Benchmark for C9H9Br2CuN2 (C2/m)

Volume
- experiment: 11.66 Å³/atom (293 K, diffraction)
- calculated, r2SCAN+rVV10: 11.11 Å³/atom